{"compound": "barium molybdenum oxide Ba3MoO6", "space_group": "C2/m, No. 12", "system": "(001) biaxial strain, ε = +1.5%", "method": "r2SCAN+D3(BJ)-ATM", "calculated E_g (direct) [eV]": 2.717}
{"compound": "CsMgAgS2", "space_group": "Cmme", "system": "-1.5% biaxial strain in the (010) plane", "method": "PBEsol", "calculated E_g (direct) [eV]": 2.128}
{"compound": "Mg3S2Se", "space_group": "Immm", "method": "HSE06", "calculated E_g (direct) [eV]": 3.227}
{"compound": "AlNbO4 (aluminium niobate)", "space_group": "F-43m, No. 216", "method": "B3PW91", "calculated E_g (direct) [eV]": 7.112}
{"compound": "SrPdTe", "space_group": "I41md", "method": "HSE06", "calculated E_g (direct) [eV]": 0.997}
{"compound": "cadmium platinum oxide Cd2PtO4", "space_group": "Pbam, No. 55", "system": "in the Ca2PtO4 lattice", "method": "HSE06", "calculated E_g (direct) [eV]": 1.961}
{"compound": "mercury zinc selenide HgZn2Se3", "space_group": "Imm2, No. 44", "method": "HSE06", "calculated E_g (direct) [eV]": 1.362}
{"compound": "tin magnesium selenide SnMgSe2", "space_group": "P6_3mc, No. 186", "method": "LDA", "calculated E_g (direct) [eV]": 1.470}
{"compound": "Al2ZnSiP4", "space_group": "I-42m, No. 121", "method": "B3LYP+SOC", "calculated E_g (direct) [eV]": 2.856}
{"compound": "Mg2SiO4", "space_group": "Fd-3m", "system": "+3% uniaxial strain along [111]", "observed": "unstrained Mg2SiO4 (forsterite, Pnma): optical gap = 7.5 eV (single crystal, onset of absorption, possibly excitonic, band gap may be higher, optical transmission)", "method": "PBEsol+D3(BJ)", "calculated E_g (direct) [eV]": 4.637}
{"compound": "tetragonal SrC2", "space_group": "I4/mmm", "method": "PBEsol", "calculated E_g (direct) [eV]": 2.262}
{"compound": "LuTaS4", "space_group": "C2/c", "system": "+1.5% uniaxial strain along [001], other dimensions held", "method": "HSE12+SOC", "calculated E_g (direct) [eV]": 1.751, "strain-induced change in total energy [meV/atom]": 2.483, "uniaxial tensile stress (negative in compression) [GPa]": 2.502}
{"compound": "Na2LiRhCl6", "space_group": "R3", "method": "r2SCAN", "calculated E_g (direct) [eV]": 2.317}
{"compound": "magnesium cadmium mercury selenide MgCdHg2Se4", "space_group": "I-42m, No. 121", "method": "r2SCAN", "calculated E_g (direct) [eV]": 0.649}
{"compound": "magnesium cadmium mercury selenide MgCd2HgSe4", "space_group": "P3m1, No. 156", "method": "HISS+SOC", "calculated E_g (direct) [eV]": 1.392, "reciprocal of the direction-averaged inverse hole effective mass [m_e]": 0.274}
{"compound": "chalcopyrite ZnGeAs2", "space_group": "I-42d", "system": "+3.6% biaxial strain in the (001) plane", "observed": "unstrained ZnGeAs2 (I-42d): band gap = 1.15 eV", "method": "r2SCAN", "calculated E_g (direct) [eV]": 0.196}
{"compound": "NaBrF2", "space_group": "P6_3/mmc, No. 194", "system": "uniaxially strained by -0.5% along [0001]", "method": "LDA", "calculated E_g (direct) [eV]": 1.358}
{"compound": "Al3NP2", "space_group": "P3m1", "system": "-1% biaxial strain in the (0001) plane", "method": "HSE06", "calculated E_g (direct) [eV]": 0.845, "strain-induced change in total energy [meV/atom]": 2.295, "mean in-plane stress (negative in compression) [GPa]": -2.199}
{"compound": "beryllium copper gallium telluride BeCuGaTe3", "space_group": "Cm, No. 8", "method": "r2SCAN+SOC", "calculated E_g (direct) [eV]": 0.910}
{"compound": "thallium palladium mercury chloride Tl2PdHgCl6", "space_group": "C2/m, No. 12", "system": "+1.5% shear deformation between [001] and [010]", "method": "B3PW91", "calculated E_g (direct) [eV]": 3.244}
{"compound": "Al3InAsSb3", "space_group": "Cm, No. 8", "system": "(001) biaxial strain, ε = +2%", "method": "HSE06", "calculated E_g (direct) [eV]": 0.875, "strain-induced change in total energy [meV/atom]": 7.177, "mean in-plane stress (negative in compression) [GPa]": 1.952}
{"compound": "InTe (indium monotelluride)", "space_group": "R-3m, No. 166", "observed": "InTe (I4/mcm): band gap = 0.22 eV (polycrystal, optical absorption)", "method": "rev-vdW-DF2", "remark": "doubtful: the gap is so narrow that the bands may be crossed or inverted", "calculated E_g (direct) [eV]": 0.078}
{"compound": "As2Se3 (arsenic selenide)", "space_group": "C2/m, No. 12", "system": "uniaxially strained by +3% along [100]", "observed": "unstrained As2Se3 (phase not stated): smallest direct gap = 2.0 eV (single crystal, 300 K, optical absorption)", "method": "vdW-DF3-opt2", "calculated E_g (direct) [eV]": 0.683}
{"compound": "Li2LuO6Cl", "space_group": "R-3", "system": "at 8 GPa", "method": "PBEsol", "calculated E_g (direct) [eV]": 2.185}
{"compound": "tin silicide SnSi7", "space_group": "I-42m, No. 121", "system": "external pressure of 2 GPa", "method": "HSE06", "calculated E_g (direct) [eV]": 1.151}
{"compound": "SnGeSi4", "space_group": "P3m1, No. 156", "system": "uniaxially strained by -0.8% along [0001]", "method": "HSE06", "remark": "doubtful", "calculated E_g (direct) [eV]": 0.452}
{"compound": "cesium yttrium mercury fluoride CsYHgF6", "space_group": "P312, No. 149", "system": "uniaxially strained by +2% along [0001]", "method": "HSE12+SOC", "calculated E_g (direct) [eV]": 5.914}
{"compound": "GeS2", "space_group": "I-42d", "method": "rev-vdW-DF2", "remark": "doubtful: it relaxed to a cell whose proportions differ from the given one's by over 8%", "calculated E_g (direct) [eV]": 2.243}
{"compound": "Tl2HSBr", "space_group": "P2_1/m, No. 11", "system": "+2% strain along [100], no Poisson relaxation", "method": "RS-DDH", "calculated E_g (direct) [eV]": 2.814}
{"compound": "cadmium zinc telluride CdZn2Te3", "space_group": "P3m1, No. 156", "method": "EV93", "calculated E_g (direct) [eV]": 1.357}
{"compound": "Mg2SbN3", "space_group": "Cmc2_1, No. 36", "system": "in the Mg2AsN3 lattice", "method": "DD-RSH-CAM", "calculated E_g (direct) [eV]": 3.878}
{"compound": "Rb4SSe", "space_group": "R-3m, No. 166", "method": "LDA", "calculated E_g (direct) [eV]": 1.867}